At the rev-vdW-DF2 level, ZrTi2SnTe8 (P2) shows a ΔEf of -0.57 eV atom⁻¹.
According to r²SCAN+D3(BJ), Ga6TeSe2S3 (P3m1) has a median of the optical transition energies of 5.274 eV.
At the MACE-MPA-0 (machine-learned potential) level, InB3AsPSb2 (I2_12_12_1) shows a B0 of 93 GPa.
At the PET-MAD-S 1.6 (machine-learned potential) level, TaPt6Sn (P4/mmm) (remark: without LO-TO splitting) shows a top zone-centre optical mode of 161 cm^-1.
According to B3LYP, GeBi2S2Te2 (Pmm2) (external pressure of 2 GPa) has a volume of 31.2 Å³/atom.
According to r²SCAN+SOC, Ca2Pt2In (C2/c) (biaxial ε∥ = +1%, (100) plane) has an electronic density of states near the Fermi level (within about 0.2 eV) of 0.340 states/eV per atom.
At the MACE-MPA-0 (machine-learned potential) level, HfGeO4 (Cmmm) (-3.6% biaxial strain in the (100) plane) shows a volume of 10.6 Å³/atom. Measurements on unstrained HfGeO4 (I41/a) find a volume of 10.34 Å³/atom (diffraction).
According to DFT (PBEsol), MnGe (P213) has a ΔEf of -0.19 eV atom⁻¹.
According to DFT (PBEsol), Ag4Cu3Al (I4/mmm) (+3.6% uniaxial strain parallel to [001]) has an electronic density of states near the Fermi level (within about 0.2 eV) of 0.282 states/eV per atom, a total energy per atom referenced to zero strain of 3.561 meV/atom and a uniaxial normal stress (compression negative) of 2.180 GPa.
At the DFT-LDA level, Mg4CoCu3 (P4/mmm) (remark: doubtful: it includes the strain energy of another functional's geometry) shows a ΔEf of 0.02 eV atom⁻¹.
According to DFT (PBEsol), ScV2O6 (C2/m) has a largest on-site spin moment of 0.485 μB.
At the BEEF-vdW level, Au2CuGe4 (R-3m) shows a ΔEf of 0.13 eV atom⁻¹.